## delafossite CuNbN2
DFT-r2SCAN results
energy of formation: -0.6 eV/atom

## Y2P4O13 [C2/c, monoclinic]
DD-r²SCANH with spin-orbit coupling results
excess of the least direct gap over the band gap by DD-r2SCANH: 0.00 eV

## Be2PN3 [Cmc21]
DFT-HSE06 results
least vertical distance from the electrons' band to the next, near its edge, in HSE06, up to 5 eV: 0.27 eV

## B2 LiPd(310)
DFT-PBEsol results
work function: 3.6 eV

## ordered BePbAs0.5P1.5 [C2, monoclinic]
DFT-r2SCAN results
volume: 22 Å³/atom

## Mn3Os2Si3 [P63/mcm, hexagonal]
DFT-r2SCAN results
energy of formation: -0.2 eV/atom

## GdMoO4Cl [C2/m, monoclinic]
DFT-HSE06 results
calculated band gap: 3.9 eV

## SnB2O3F2 [P31m, trigonal]
r²SCAN+rVV10 results
mean electron mass: 1.20 m_e

## Zn16Si16Sb31N(20-1) [C2, monoclinic]
DFT-r2SCAN results
remark: may be polar
surface energy: 0.7 J/m2

## V5Ir [Cmmm, orthorhombic]
DFT-r2SCAN results
density: 9.34 g/cm³
energy above competing phases: 41 meV/atom
cohesive energy: 5.41 eV/atom
states at Fermi level: 0.68 per eV per atom

## CrMn2AlB4(001) [Pmmm, orthorhombic]
DFT-r2SCAN results
surface energy: 1.9 J/m2

## Sc3Bi2Te [P-62m, hexagonal]
r²SCAN+rVV10 results
bulk modulus: 67 GPa

## SnGe2Si [I-42d], interstitial Ga
the study of a defect (r²SCAN, against HSE06's band edges) results
defect's formation energy in mid-gap, under the growth that favours it: 2.49 eV
interstitial's formation energy in mid-gap, from its element: 2.49 eV

## Y2Ni16Zn [R3m, rhombohedral]
DFT-r2SCAN results
calculated band gap: 0.0 eV

## InSn2Br5 [I4/mcm, tetragonal]
DFT-r2SCAN results
density: 4.85 g/cm³
energy above competing phases: 9 meV/atom
cohesive energy: 2.76 eV/atom

## NbTe5 [Cmcm], (010) surface
the study of adsorption in HSE06 (starting from r²SCAN's structures) results
adsorption energy of H by HSE06: 0.78 eV

## LaY3S6 [P21/m, monoclinic]
DFT-r2SCAN results
density: 4.12 g/cm³
energy above competing phases: -11 meV/atom
cohesive energy: 5.86 eV/atom

## BaCdGeTe4 [Ama2, orthorhombic]
DFT-r2SCAN results
density: 5.25 g/cm³
energy above competing phases: 7 meV/atom
cohesive energy: 3.11 eV/atom

## HfTa2C2(103) [Immm, orthorhombic]
DFT-r2SCAN results
adsorption energy of F by r2SCAN: -2.032 eV

## Cs [Im-3m, cubic], spin-restricted
r²SCAN+rVV10 results
volume: 117 Å³/atom
experiment: Cs (Im-3m): volume 111.66 Å³/atom (78 K, diffraction)

## Sr23Ca8HoO32 [P4/mmm]
r²SCAN0 results
density: 4.88 g/cm³
energy above competing phases: 55 meV/atom

## Sr32ZrV7N32 [P1, triclinic]
DFT-r2SCAN results
energy of formation: -1.1 eV/atom

## SrCaMgSi2O7 [P21, monoclinic]
DFT-HSE06 results
calculated band gap: 6.3 eV

## PbTi3O7 [P21/m, monoclinic]
r²SCAN+rVV10 results
depth of the self-trapped electron's level: 0.76 eV
electron self-trapping energy: 0.25 eV
depth of the level of an electron self-trapped on Ti: 0.76 eV